First-principles data

## (110) orthorhombic Ge2N2O surface (Imm2, orthorhombic), 5.9 Å thick
PBE results
ionization potential (IP): 6.42 eV

## tetragonal cobalt hafnium silicide (Co2HfSi2) (I4/mmm, tetragonal)
PBEsol results
electronic density of states near the Fermi level (within about 0.4 eV): 0.544 states/eV per atom

## TiB (Pnma)
rev-vdW-DF2 results
electronic density of states near the Fermi level (within about 0.2 eV): 0.497 states/eV per atom

## trigonal silicon dicarbide (SiC2) (P-3m1, trigonal), (10-11) surface, 11.9 Å thick
PBEsol results
surface energy γ: 2.14 J/m²

## rhombohedral rhodium lead selenide (Rh3Pb2Se2) (R-3m, rhombohedral), neutral Rh-on-Pb antisite (Rh_{Pb}) (6-fold site), 28 atoms per supercell
PBEsol results
electronic density of states near the Fermi level (within about 0.4 eV): 0.509 states/eV per atom

## tetragonal germanium(IV) oxide (GeO2) (I4_1/amd, tetragonal)
PBE results
theoretical band gap: 1.69 eV
lab value: GeO2 (amorphous): optical gap = 5.63 eV

## claudetite (arsenious oxide) (P2_1/c, monoclinic), nanosheet, N = 2 layers
HSE06@PBE results
electron affinity χ: 1.68 eV

## MnCo (P-6m2), (11-20) surface, 6.1 Å film
SevenNet-l3i5 (machine-learned potential) results
surface energy γ: 2.89 J/m²

## SnGe3 (Cm), neutral Ge vacancy (site 8 of 9), 24-atom cell
LDA results
electronic density of states near the Fermi level (within about 0.4 eV): 0.219 states/eV per atom

## tetragonal lanthanum iridium silicide (LaIrSi3) (I4mm, tetragonal), Ba-for-La substitution (Ba_{La}), 1/5 substitution
PBE results
substitutional energy: 1.53 eV

## monoclinic diarsenic triselenide (As2Se3) (P2_1/c, monoclinic), nanosheet, 1L
PBE+D3(BJ) results
electron affinity χ: 3.79 eV

## trigonal scandium indium aluminum nitride (ScInAl2N4) (P3m1, trigonal), (11-20) surface, 8.3 Å thick
B3LYP results
ionization potential (IP): 5.53 eV

## monoclinic AlGa5P3As3 (Cm, monoclinic)
PBEsol results
ΔHf: -0.37 eV/atom

## ThSb2 (P4/nmm)
r²SCAN results
lattice constant a: 4.413 Å
c-axis lattice parameter: 9.180 Å
D_calc: 8.833 g/cm³
mean nearest-neighbour distance: 3.192 Å
shortest interatomic distance: 3.121 Å
lab value: a = 4.34, c = 9.15 Å (C38)

## monoclinic ZrBr2Cl2 (P2, monoclinic)
MACE-MPA-0+D3(BJ) (machine-learned potential) results
enthalpy of mixing ΔH_mix from the P2/c end members ZrCl4 and ZrBr4: -0.962 meV atom⁻¹

## monoclinic Hf2ZrGeSi2N8 (C2, monoclinic)
PBEsol0 results
remark: doubtful: it includes the strain energy of another functional's geometry
enthalpy of mixing ΔH_mix from the I212121 end members HfGeSiN4 and HfZrSiN4: 43.46 meV atom⁻¹

## orthorhombic HfTiGe2O8 (Immm, orthorhombic)
PBE results
remark: doubtful
εs: 39.8

## tetragonal potassium cadmium antimonide (KCdSb) (P4/nmm, tetragonal)
PBEsol results
lattice constant a: 4.785 Å
c-axis lattice parameter: 8.158 Å
lab value: a = 4.778, c = 8.277 Å (tetragonal, powder XRD)

## orthorhombic bismuth selenide chloride (BiSeCl) (Pnma, orthorhombic)
PBE+D3(BJ) results
ΔHf: -0.72 eV/atom

## tetragonal RbMg2AsSe (I-4m2, tetragonal), neutral As vacancy (V_{As}), -1% biaxial strain in the (001) plane of the ordered structure, 25-atom supercell, referenced to the pure elements
MACE-MPA-0 (machine-learned potential) results
formation enthalpy: 2.77 eV

## wurtzite GaN (P63mc), Mg substituting for Ga, 1 in 18
PBEsol results
theoretical widest gap in the density of states around EF: 1.945 eV
theoretical gap between the highest occupied and lowest unoccupied levels: 0.000 eV
lab value: undoped GaN (hexagonal, P63mc): band gap = 3.4 eV

## rhombohedral In3Ga2P2As3 (R3m, rhombohedral)
PBEsol results
atomic volume: 24.9 A^3/atom

## rhombohedral iron palladium (FePd) (R-3m, rhombohedral), (11-20) surface, 6.8 Å thick
EAM (force field) results
surface energy γ: 1.82 J/m²

## rhombohedral Sn2GeSi (R3m, rhombohedral), neutral Sn vacancy (V_{Sn}) (next to 1 Si and 3 Sn), 28 atoms per supercell
PBE results
electronic density of states near the Fermi level (within about 0.4 eV): 0.270 states/eV per atom